Computed values

As measured, unstrained InN (phase not stated) has a band gap of 0.7 eV (approximate, revised value). We ran PBEsol on B1 indium(III) nitride (-2.4% equibiaxial strain in (001)) (remark: doubtful: the gap is so narrow that the bands may be crossed or inverted) and found that its theoretical band gap is 0.09 eV.
As measured, unstrained ReSSe (alloy, P-1) has an optical gap of 1.39 eV (exciton peak in optical absorption). When ReSSe (Pm, no. 6) (in the WSSe lattice) is calculated with r²SCAN+D3(BJ), the theoretical band gap is 0.00 eV.
We ran HSE06 on Y3P2Bi (P-3m1, no. 164) (at 4 GPa) and found that its theoretical band gap is 0.00 eV.
When Co2PtNi2Al3 (Pmm2, no. 25) is calculated with LDA, the theoretical band gap is 0.00 eV.
We ran WC on LiCo2SbSe4 (I-42m, no. 121) (-1.5% equibiaxial strain in (001)) and found that its theoretical band gap is 0.00 eV.
We ran WC on LaLiCdAs2 (P3m1, no. 156) (biaxially strained by +1.5% in the (0001) plane, cell otherwise fixed) and found that its theoretical band gap is 0.85 eV.
When In3Al3P2As4 (P3m1) (-1.5% biaxial strain in the (0001) plane) is calculated with vdW-DF3-opt1, the theoretical band gap is 0.43 eV.
When H4MnP3NS6 (R3, no. 146) is calculated with r²SCAN, the theoretical band gap is 2.10 eV.
We ran LDA on MoRu6 (C2/m) and found that its theoretical band gap is 0.00 eV.
We ran HSE06 on InGeP (P3m1, no. 156) (-0.75% equibiaxial strain in (0001)) and found that its theoretical band gap is 0.84 eV.
As measured, Na4MgSi2Se6 (C2) has a band gap of 2.85 eV (UV-vis-NIR diffuse reflectance). We ran r²SCAN on Na4MgSi2Se6 (C2, no. 5) and found that its theoretical band gap is 3.30 eV.
We ran HSE06 on LuCu6N8 (Fm-3m, no. 225) (in the LuCu6O8 lattice) and found that its theoretical band gap is 0.00 eV.
We ran r²SCAN+SOC on Sr2Ni6Sn (C2/m) (+0.5% uniaxial strain along [100]) and found that its theoretical band gap is 0.00 eV.
We ran LDA on Hf4SnS10 (C2/m, no. 12) and found that its theoretical band gap is 0.60 eV.
We ran HSE12 on C4H4As8 (P21/c) (at 6 GPa) (remark: doubtful: the k-points may have missed a band edge, or a crossing of bands) and found that its theoretical band gap is 0.20 eV.
We ran HSE06 on GdHgAsO (P4/nmm, no. 129) (remark: doubtful: differences from other cells or methods may come from unequal k-meshes, smearings or other settings) and found that its theoretical band gap is 1.11 eV.
We ran GLLB-SC on BaCdSeTe (R3m, no. 160) (in the BaSrSeTe lattice) and found that its theoretical band gap is 2.02 eV.
We ran WC on Zr3Rh2Pt (P4/mmm, no. 123) and found that its theoretical band gap is 0.00 eV.
When MoPt2 (Immm) (-2% biaxial strain in the (010) plane) is calculated with HSE06, the theoretical band gap is 0.00 eV.
When CaTiP2O8 (C2/m) is calculated with CAM-B3LYP, the theoretical band gap is 7.27 eV.
We ran HSE06 on MnGaNO (Pca2_1, no. 29) (in the ZnGaNO lattice) and found that its theoretical band gap is 1.70 eV.
We ran r²SCAN+rVV10 on SnIn2Se4 (R3m) (R3m order with 30% unlike pairs) and found that its theoretical band gap is 0.00 eV.
When Fe5Co6Ga (Cmmm, no. 65) is calculated with r²SCAN, the theoretical band gap is 0.00 eV.
When Co5CuP (P4/mmm, no. 123) is calculated with optPBE-vdW, the theoretical band gap is 0.00 eV.
We ran PBEsol+DMFT on NiSeO (P2_13, no. 198) and found that its theoretical band gap is 0.00 eV.
When Pb2Ge4SeTe5 (C2/m) is calculated with TASK, the theoretical band gap is 0.39 eV.
When MoRh3Al2 (P4/mmm, no. 123) (under uniaxial strain of +1.5% in the [001] direction, other dimensions fixed) is calculated with HSE06, the theoretical band gap is 0.00 eV.
When MnRh3Ga2 (P-3m1, no. 164) (90° spin spiral) is calculated with rev-vdW-DF2, the theoretical band gap is 0.00 eV.
When Mg2CdZnS4 (P3m1, no. 156) (+2.4% equibiaxial strain in (0001)) is calculated with LDA, the theoretical band gap is 1.69 eV.
When Au2N4TeSe (P-1, no. 2) (P-1 ordering, 100% unlike pairs) is calculated with HSE06+D3, the theoretical band gap is 1.62 eV.
We ran HSE06+D3(BJ) on HfSn4S8Se2 (C2/m, no. 12) (biaxially strained by +3% in the (001) plane, cell otherwise fixed) and found that its theoretical band gap is 1.37 eV.
In the lab, unstrained GeSe (Pnma) shows a band gap of 1.08 eV (powder, optical reflectance). When germanium monoselenide (GeSe) (P6_3/mmc, no. 194) (-2.4% equibiaxial strain in (10-10)) is calculated with PBEsol, the theoretical band gap is 0.00 eV.